Computed values

When WS2 (#194) is calculated with LDA, the hole eff. mass (directional harmonic avg.) is 0.637 m_0. In experiments on WS2 (single layer, P63/mmc), the hole mass is 0.4 m_e (monolayer, film, 110 K, ARPES).
We ran vdW-DF-C09 on TiMgO3 (#99) (remark: doubtful) and found that its hole eff. mass (directional harmonic avg.) is 1.323 m_0.
We ran rSCAN on Ba3Al2TiO8 (Cm) (remark: doubtful) and found that its hole eff. mass (directional harmonic avg.) is 3.147 m_0.
When Zn2MgO3 (#156) (biaxially strained by -2.4% in the (0001) plane) is calculated with PBEsol, the hole eff. mass (directional harmonic avg.) is 0.731 m_0, the total energy per atom referenced to zero strain is 9.624 meV per atom and the average in-plane stress (σxx + σyy)/2 (tensile > 0) is -5.355 GPa.
When tetragonal MoZnSr2O6 is calculated with PBEsol (remark: doubtful), the hole eff. mass (directional harmonic avg.) is 0.791 m_0.
When MgBaF2Cl2 (#8) is calculated with PBE (remark: doubtful), the hole eff. mass (directional harmonic avg.) is 1.742 m_0.
When ordered Ge0.5Si2.5N4 (#82) ((100) plane strained biaxially by +4.5%, remaining dimensions unchanged) is calculated with optB88-vdW (remark: doubtful), the hole eff. mass (directional harmonic avg.) is 1.462 m_0.
We ran r2SCAN+rVV10 on ordered Cd0.2Mg0.8O (#119) (biaxially strained by +1.6% in the (001) plane) (remark: doubtful) and found that its hole eff. mass (directional harmonic avg.) is 1.632 m_0.
When wurtzite AlN (#186) (+1.6% uniaxial deformation along [0001], cell otherwise fixed) is calculated with r2SCAN, the hole eff. mass (directional harmonic avg.) is 0.743 m_0, the total energy per atom referenced to zero strain is 3.029 meV per atom and the uniaxial normal stress (compression negative) is 6.195 GPa.
We ran LDA on CdS (P63mc) (+1% biaxial strain in the (10-10) plane, other dimensions held) and found that its hole eff. mass (directional harmonic avg.) is 0.252 m_0, its total energy per atom referenced to zero strain is 2.130 meV per atom and its average in-plane stress (σxx + σyy)/2 (tensile > 0) is 1.370 GPa. When unstrained CdS (wurtzite, zincblende) is measured, the hole mass is 0.8 m_e (300 K).
When Hg2Cd4SSe5 (#156) is calculated with r2SCAN (remark: doubtful: the gap is so narrow that the bands may be inverted), the hole eff. mass (directional harmonic avg.) is 0.133 m_0.
When NaLaHfZrO6 (F-43m) (on the lattice of NaLaHfTiO6) is calculated with LAK (remark: doubtful), the hole eff. mass (directional harmonic avg.) is 1.407 m_0.
When SnCO4 (P21) is calculated with PBEsol (remark: doubtful), the hole eff. mass (directional harmonic avg.) is 5.334 m_0.
We ran WC on Al2Ga2SbAs3 (#42) (shear strain of +5.4% between the [001] and [010] directions) and found that its hole eff. mass (directional harmonic avg.) is 0.128 m_0.
When Mo4S3Se2Te3 (#6) is calculated with PBE+D3(BJ), the hole eff. mass (directional harmonic avg.) is 1.403 m_0.
When InNaTe2 (#140) (at a pressure of 1 GPa) is calculated with PBE, the hole eff. mass (directional harmonic avg.) is 0.474 m_0.
We ran r2SCAN+D3(BJ) on ordered W0.25Mo0.75S2 (#44) and found that its hole eff. mass (directional harmonic avg.) is 0.708 m_0.
When ordered Mg0.5Zn0.5F2 (#141) is calculated with PBE (remark: doubtful), the hole eff. mass (directional harmonic avg.) is 2.430 m_0.
We ran PBE+D3(BJ) on Ga3In9Se6TeS5 (#157) (biaxially strained by -2% in the (0001) plane) and found that its hole eff. mass (directional harmonic avg.) is 0.273 m_0, its total energy per atom referenced to zero strain is 6.466 meV per atom and its average in-plane stress (σxx + σyy)/2 (tensile > 0) is -1.856 GPa.
When InBN2 (#156) is calculated with PBEsol, the hole eff. mass (directional harmonic avg.) is 0.341 m_0.
When Ge3SSeTe (#156) is calculated with PBEsol (remark: doubtful), the hole eff. mass (directional harmonic avg.) is 0.128 m_0.
We ran r2SCAN+D3(BJ) on CuK2As (#63) (at a pressure of 3 GPa) and found that its hole eff. mass (directional harmonic avg.) is 2.341 m_0.
When Sn3PbO4 (#8) (at a pressure of 1 GPa) is calculated with LDA, the hole eff. mass (directional harmonic avg.) is 0.909 m_0.
When Y2TeO6 (#148) is calculated with PBEsol (remark: doubtful), the hole eff. mass (directional harmonic avg.) is 5.284 m_0.
When ordered MgS0.8Se0.2 (#160) is calculated with PBE, the hole eff. mass (directional harmonic avg.) is 0.713 m_0.
When Re2O4Cl5 (#1) (biaxially strained by -0.75% in the (001) plane) is calculated with PBEsol (remark: doubtful), the hole eff. mass (directional harmonic avg.) is 5.368 m_0.
When MnCl2 (#12) (biaxially strained by -2% in the (001) plane) is calculated with LDA (remark: doubtful), the hole eff. mass (directional harmonic avg.) is 1.476 m_0.
When ordered W0.5Mo0.5O3 (#6) (biaxially strained by +2% in the (001) plane) is calculated with rev-vdW-DF2 (remark: doubtful), the hole eff. mass (directional harmonic avg.) is 1.890 m_0.
When elpasolite InKCs2F6 (#225) (shear strain of +4.5% between the [110] and [001] directions) is calculated with LDA (remark: doubtful), the hole eff. mass (directional harmonic avg.) is 1.960 m_0.
We ran LDA on AlGa2N3 (#156) (+2.4% uniaxial deformation along [11-20], cell otherwise fixed) and found that its hole eff. mass (directional harmonic avg.) is 0.630 m_0, its total energy per atom referenced to zero strain is 7.052 meV per atom and its uniaxial normal stress (compression negative) is 8.578 GPa.
We ran PBE on Al2BN3 (#156) and found that its hole eff. mass (directional harmonic avg.) is 0.826 m_0.
When Mn2SiMoO7 (#8) is calculated with PBE+U, the hole eff. mass (directional harmonic avg.) is 1.455 m_0 and the maximum atom-resolved spin moment is 4.519 μ_B.